{"compound": "LaY3Ag4Te8", "space_group": "P1", "method": "DFT (PBEsol)", "bulk modulus B0 [GPa]": 45}
{"compound": "geikielite (magnesium titanium trioxide)", "observed": "volume 10.25 Å³/atom (diffraction)", "method": "WC", "V/N [Å³/atom]": 10}
{"compound": "InBNAs", "space_group": "R3m", "system": "[1-100]–[0001] shear strain: +4.5%", "method": "HISS", "remark": "doubtful", "calculated lowest direct band-gap energy E_dir [eV]": 0.490}
{"compound": "cubic perovskite CaNbO3", "method": "PBEsol+DMFT", "calculated Eg [eV]": 0.0}
{"compound": "PdAl", "space_group": "P213", "system": "[110]–[001] shear strain: +0.75%", "method": "DFT (PBEsol)", "DOS within ~0.2 eV of EF [states/eV per atom]": 0.265, "E_strain [meV/atom]": 0.179, "tangential stress [GPa]": 0.543}
{"compound": "HfZrIn", "space_group": "P4/nmm", "method": "MACE-MPA-0 (machine-learned potential)", "wavenumber of the lowest-lying optical phonon at the Brillouin zone centre (negative if imaginary) [1/cm]": 56.02}
{"compound": "CoPdAs", "space_group": "F-43m", "system": "on the lattice of RuPdAs", "method": "DFT (PBEsol)", "DOS within ~0.2 eV of EF [states/eV per atom]": 0.888, "average band velocity magnitude at EF [10⁵ m/s]": 2.910, "max. atomic spin moment ms [Bohr magnetons]": 0.050}
{"compound": "Au2InSn", "space_group": "Pm", "method": "DFT (PBEsol)", "Voigt-Reuss-Hill Poisson ratio ν_VRH": 0.404, "polycrystalline longitudinal sound velocity [km/s]": 2.939, "transverse acoustic velocity vT in polycrystalline form [km/s]": 1.180, "Debye temperature ΘD from the average sound velocity [K]": 144.4}